## SnGe3Se3Te (space group Pm)
LDA results
hole eff. mass (directional harmonic avg.): 0.309 m₀

## cubic boron monophosphide
GFN1-xTB (tight binding) results
VRH shear modulus G: 135.0 GPa
Young's modulus E in the Hill approximation: 317.3 GPa
C11: 304.4 GPa
C12: 91.95 GPa
C44: 158.4 GPa
ν_VRH: 0.175
experiment: shear modulus 136 GPa, Young's modulus 324 GPa, C11 315 GPa (293 K), C12 100 GPa (293 K), C44 190 GPa (single crystal, picosecond interferometry at room temperature), Poisson's ratio 0.15 (polycrystal, derived from nanoindentation modulus and X-ray bulk modulus)